First-principles data

[PBE] Dy2S3 (space group Pnma): ΔE_f = -2.08 eV/atom
[HSEsol] C15 ScAl2: ΔE_f = -0.53 eV/atom [lab value: formation enthalpy = -141.6 kJ/mol (reaction calorimetry)]
[G0W0 from r2SCAN] melilite-type Sr2CdGe2OS6, on the r2SCAN structure: calculated min. direct gap = 4.39 eV [lab value: band gap = 2.95 eV (tetragonal)]
[PET-OMATPES (a learned potential that was trained on r2SCAN), at its own relaxed structure and not DFT's] brannerite-type MgV2O6 (space group C2/m): V/N = 12.9 A^3/atom [lab value: volume = 11.28 Å³/atom (diffraction)]
[vdW-DF-cx] rock-salt EuSe: C33 = 139 GPa, C44 = 22.6 GPa, C66 = 22.6 GPa [lab value: C44 = 22.8 GPa (NaCl type, single crystal)]
[revPBE+D3] Ba2GdInTe5 (space group Cmc21, orthorhombic): V/N = 35.0 A^3/atom [lab value: volume = 35.32 Å³/atom (153 K, diffraction)]
[an optimally tuned hybrid with spin-orbit coupling] Cs3Bi2I6Cl3 (space group P-3m1), on the r2SCAN+rVV10 structure: calculated min. direct gap = 2.83 eV [lab value: optical gap = 2.07 eV]
[BLYP] wakefieldite (YVO4): lattice parameter along the a axis = 7.250 Å, cell length c = 6.377 Å [lab value: a = 7.118, c = 6.289 Å (zircon, 293 K, diffraction)]
[HSE06] InBr3 (space group C2/m, monoclinic): V/N = 36.7 A^3/atom [lab value: volume = 30.33 Å³/atom (diffraction)]
[evGW0] SrBi2O6 (space group P-31m, trigonal), on the r2SCAN structure: calculated min. direct gap = 3.54 eV
[PET-OMat, Reuss's bound at 300 K, on a structure that the potential relaxed and DFT didn't] rock-salt SrSe (space group Fm-3m): incompressibility = 39 GPa [lab value: bulk modulus = 45 GPa]
[MS2] zinc-blende CdS (space group F-43m): lattice parameter along the a axis = 5.867 Å [lab value: a = 5.832 Å (X-ray diffraction)]
[optB86b-vdW] hexagonal LaBr3: ΔE_f = -2.07 eV/atom [lab value: formation enthalpy = -2.351 eV/atom]
[r2SCANh] alunite (KAl3(SO4)2(OH)6): isotropic modulus of rigidity = 53.1 GPa, aggregate Young's modulus = 125 GPa, isotropic Poisson's ratio = 0.179, C11 = 195 GPa, C12 = 50.0 GPa, C13 = 25.5 GPa
[r2SCAN+rVV10] L21 Ni2MnIn: lattice parameter along the a axis = 6.001 Å [lab value: a = 6.067 Å (L2_1 Heusler, cubic, 293 K, X-ray diffraction)]
[r2SCAN] rock-salt CsF (space group Fm-3m, cubic): V/N = 27.4 A^3/atom [lab value: volume = 27.11 Å³/atom (diffraction)]